DFT results

According to PET-OMat-S (machine-learned potential), orthorhombic Ag6InSn [Pmm2] (remark: without LO-TO splitting) has an ω_max(Γ) of 168 cm⁻¹. According to PBE, KYMn2O6 [P-6m2] has an average volume per atom of 12.0 Å3/atom. According to PBEsol, LiLaTi2O6 [I-42m] (remark: doubtful) has a me* of 0.70 m₀. At the r2SCAN level, a nanosheet of VReTe4 shows a VBM depth below vacuum of 4.90 eV. At the PBE+SOC level, AgCd [Fd-3m] shows a N(E) within ~0.2 eV of EF of 0.250 states/eV per atom and a Fermi-surface average of vF of 14.78 10⁵ m/s. At the PBEsol level, monoclinic Pt2Pd2GeSi3 [Pm] shows a shortest Pt nearest-neighbour distance of 2.405 Å and a largest Pt–ligand distance in the first coordination shell of 2.964 Å. At the PET-OMat-S+D3(BJ) (machine-learned potential) level, rhombohedral PbSnBr6 [R3] shows a G_Hill of 5.74 GPa, a modulus of elasticity (Hill average) of 14.91 GPa, an elastic tensor component C11 of 23.03 GPa, an elastic tensor component C12 of 11.96 GPa, an elastic tensor component C13 of 5.91 GPa and an elastic tensor component C33 of 19.17 GPa. At the rigid-ion Morse (force field) level, tetragonal ZrO2 [P4_2/nmc] (-2.4% uniaxial strain along [001]) (remark: doubtful: this method may have relaxed the cell to another structure than the given one) shows an average volume per atom of 10.8 Å3/atom. When unstrained ZrO2 (P42/nmc) is measured, the volume is 11.13 Å³/atom (diffraction).